crystal, space group, system, experiment, theory, mean atomic volume [A^3/atom]
C2 Cr1 Mo1 Ta1 V1, P4mm, -2% uniaxial deformation along [110], -, PET-OMat-S (machine-learned potential), 11.4
Cs2CaZn2Se3S, Cm, -, -, DFT (r2SCAN), 29.1
CoCuAl2, Imm2, -, -, PET-OMat-S (machine-learned potential), 12.5
Ge1 Mg1 N2, I-42d, -, -, DFT-LDA, 11.5
orthorhombic LaGaO3, Pnma, (001) in-plane biaxial strain of -0.75%, unstrained LaGaO3 (Pnma): volume = 11.78 Å³/atom (diffraction), CHGNet 0.3.0+D3(BJ) (machine-learned potential), 11.9
tetragonal PtS, -, at p = 9 GPa, PtS (P42/mmc) at ambient pressure: volume = 18.36 Å³/atom (diffraction), PET-OMat-S (machine-learned potential), 17.8
ordered NbS1.5Se0.5, Pm, -, -, r2SCAN+D3(BJ), 20.1
As1 Cu3 K2 P1 Rb1, R3m, -, -, DFT (r2SCAN), 24.4
1T-TaSe2, P-3m1, +1.6% uniaxial deformation along [11-20], unstrained TaSe2 (P63/mmc): volume = 21.67 Å³/atom (diffraction), r2SCAN+D3(BJ), 22.2
C4 Nb1 Ru1 W2, Cmm2, -, -, DFT-LDA, 10.2
Ti1 W1 Zr1, Imma, -, -, DFT (r2SCAN), 18.6
ordered SnS0.5Te0.5, Pmn2_1, -, -, SCAN+rVV10, 28.5
La1 Re1 Si2, Cmcm, -, -, SOGGA, 18.8
Ca4Pd4MgZn, C2/m, -, -, PET-OMat-S (machine-learned potential), 22.5
ordered Hg0.4Zn0.6S0.2Se0.8, R3m, (11-20) in-plane biaxial strain of +1.2%, -, vdW-DF-C09, 24.4
anatase TiO2, I4_1/amd, -, "volume = 11.37 Å³/atom (298 K, diffraction)", DFT-LDA, 11.0